CdSb7As (space group No. 8), spin-restricted
functional: r²SCAN+rVV10
ΔE_f: 0.00 eV per atom

K2Ca(CO3)2 (space group No. 164)
functional: r2SCAN
ΔE_f: -2.15 eV per atom

La2Lu3Pd2Ag2 (space group I4/mmm), element: La
functional: r²SCAN, harmonic
one-dimensional root-mean-square displacement of lanthanum at 298 K from r2SCAN: 0.151 Å

La3AgSiS7 (space group No. 173)
functional: r2SCAN
atomic volume: 23.1 Å³/atom
measured: volume 22.67 Å³/atom (293 K, diffraction)

Zr5Sn3 (space group No. 193)
functional: r²SCAN+rVV10
transport spin polarization (negative if minority spins dominate): 0.0 %
root-mean-square band velocity at E_F: 3.45 10⁵ m/s
min. plasma freq. over all directions: 2.11 eV
ρλ product: 29.3 10⁻¹⁶ Ω m²
resistivity × electron MFP, best axis: 20.0 10⁻¹⁶ Ω m²
ρλ along the worst axis: 38.2 10⁻¹⁶ Ω m²

Zr2Ti3Tc2Zn (space group No. 123)
functional: r2SCAN
atomic volume: 17.1 Å³/atom

NaTlCl3 (space group No. 146)
functional: r²SCAN+rVV10
ΔE_f: -1.47 eV per atom

WReTe2 (space group Pm)
functional: r²SCAN+rVV10
transport spin polarization (negative if minority spins dominate): 0.0 %
root-mean-square band velocity at E_F: 4.06 10⁵ m/s
min. plasma freq. over all directions: 0.16 eV
ρλ product: 71.5 10⁻¹⁶ Ω m²
resistivity × electron MFP, best axis: 24.3 10⁻¹⁶ Ω m²
ω_p,max: 2.99 eV

Hf6NiSb2 (space group No. 189)
functional: r2SCAN
ρ_calc: 12.36 g cm⁻³
decomposition energy (negative if stable): -67 meV per atom
E_coh: 5.87 eV per atom
density of states at the Fermi level: 0.55 per eV per atom

LiCu4In (space group F-43m)
functional: r2SCAN
atomic volume: 13.9 Å³/atom

lithium cadmium vanadate (space group No. 63)
functional: r2SCAN
magnetic moment per atom: 0.00 μ_B/atom

SnMoO4 (space group No. 198), wavelength: 800
functional: at 800 nm, r²SCAN carried to HSE06's gap by Miller's rule
max. d_eff (phase-matched, λ = 800 nm): 0.00 pm/V
phase-matched figure of merit d_eff²/n³ at 800 nm: 0.00 pm²/V²
powder-averaged second-harmonic generation coefficient at a fundamental wavelength of 800 nm: 0.49 pm/V
largest nonlinear optical coefficient d at 800 nm with all waves polarised in the same direction: 0.67 pm/V

NaRuAs (space group No. 129)
functional: r2SCAN
ΔE_f: -0.50 eV per atom

NiSiTe (space group No. 216), wavelength: 633, thickness: 10
functional: PBEsol
volume-normalized absorption cross-section of a small spherical particle in water, averaged over λ = 400–700 nm: 12.0 μm² per μm³
volume-normalized absorption cross-section of a small spherical particle in water, averaged over λ = 700–1350 nm: 3.1 μm² per μm³
mean interband contribution to Im ε between 800 and 2500 nm: 68.8

CaPdBr6 (space group No. 148)
functional: r²SCAN+rVV10
atomic volume: 28.1 Å³/atom

MgPd2Be (space group No. 123)
functional: phonons alone in r²SCAN, at 300 K
electronic mean free path ℓ at T = 300 K calculated with r²SCAN: 24.0 nm